First-principles data

PET-MAD-S 1.6 (machine-learned potential) run on NbSiAs(100) surface in #129, 6.9 Å thick finished: surface energy per unit area = 2.00 J m-2
optB86b-vdW run on rutile titanium dioxide(100) surface, 11.5 Å thick finished: EA = 5.72 eV [experiment: TiO2 (rutile, P42/mnm): electron affinity = 4 eV (single crystal, derived from Au barrier height, assuming effective mass 9 m0, Au Schottky barrier)]
PBE run on α-sodium disulfide(10-10) surface, 11.1 Å thick finished: surface energy per unit area = 0.43 J m-2
rSCAN run on Mo3TlTe3(0001) surface in #176, 9.2 Å thick (remark: doubtful: it includes the strain energy of another functional's geometry) finished: surface energy per unit area = 0.78 J m-2
PBE run on Mn3Cu3Sn2 in #38 finished: density of states N(E) averaged over approximately EF ± 0.4 eV = 0.717 states/eV per atom, spin polarization near the Fermi level = -15.61 %, highest spin magnetic moment among all atomic sites = 2.706 μB
PBE+rVV10L run on NbWAl6 in Cmmm, Zn substituting for Al (site 1 of 3), 1 in 24 finished: density of states N(E) averaged over approximately EF ± 0.4 eV = 0.274 states/eV per atom
PBEsol run on Cu3Au-type MnPt3, neutral Pt monovacancy, 32-atom simulation cell (remark: doubtful) finished: total spin magnetic moment of the cell = 33.1 μB
PBE run on HfTiN2(110) surface in #123, 4.3 Å thick finished: WF = 2.37 eV
PBE run on 4H-zinc sulfide(10-10) surface in #186, 6.7 Å thick finished: EA = 3.82 eV [experiment: ZnS (zincblende, F-43m): electron affinity = 3.9 eV]
PBEsol run on beta-dichromium nitride, C-on-N substitution (site 1 of 2), 1 of 9 replaced finished: cell length a = 4.731 Å, c lattice constant = 4.354 Å, average bond length at the dopant site (6 nearest neighbors) = 1.915 Å, volume change per atom = 0.366 %
LDA run on Sr6MgCdIr2O12 in #155 (remark: doubtful) finished: density of states N(E) averaged over approximately EF ± 0.4 eV = 0.365 states/eV per atom, spin polarization near the Fermi level = -30.78 %
PBE run on Al2ZrO5 in Cmcm finished: hole effective mass mh* harmonically averaged over directions = 1.156 m_e
PET-OMat-S (machine-learned potential) run on Li2TaNbS6 in #26, Hf-on-Ta substitution, 1 of 4 replaced finished: energy of substitution = -0.64 eV
PBE run on BaWO4 (barium tungstate) in #141, (110) surface plane, 5.7 Å thick finished: computed electronic band gap = 4.60 eV
PET-OMat-S (machine-learned potential) run on Au4PbSiP4 in #38 (remark: doubtful: the cell and its end members may not have kept one structure) finished: mixing energy relative to Au2PbP2 and Au2SiP2 in the Cmcm structure = -10.52 meV per atom
PBEsol run on Ru in Fm-3m, neutral N interstitial, 27-atom cell finished: density of states N(E) averaged over approximately EF ± 0.4 eV = 0.948 states/eV per atom
r2SCAN run on TiHfCN(11-20) surface in #160, 7.9 Å thick finished: density of states N(E) averaged over approximately EF ± 0.2 eV = 0.275 states/eV per atom
LDA run on AlTaO4 (aluminum tantalate) in #109, (110) surface plane, 9.2 Å thick finished: computed electronic band gap = 2.90 eV
PBE+D3(BJ) run on rhombohedral Sb2Se3 in R-3m, neutral H interstitial, 35-atom cell, Se-rich finished: formation enthalpy = 1.09 eV
PBE run on ScNbSi2(100) surface in #31, 5.5 Å thick (remark: doubtful: it includes the strain energy of another functional's geometry) finished: surface energy per unit area = 1.74 J m-2
PBE run on scheelite lanthanum niobate(001) surface, 5.9 Å thick finished: computed min. direct gap = 4.259 eV [experiment: LaNbO4 (C2/c): optical gap = 4.35 eV (from a fit that allows for excitons, at an unstated temperature, by diffuse reflectance, on a powder)]
PBE run on HfTiSi4(110) surface in #22, 4.3 Å thick finished: surface energy per unit area = 1.85 J m-2
r2SCAN run on ScInO3(10-11) surface in #148, 13.2 Å thick finished: computed min. direct gap = 2.981 eV
PBE run on Ta2W in Fmmm, (100) surface, 4.8 Å film (remark: doubtful: it includes the strain energy of another functional's geometry) finished: surface energy per unit area = 3.08 J m-2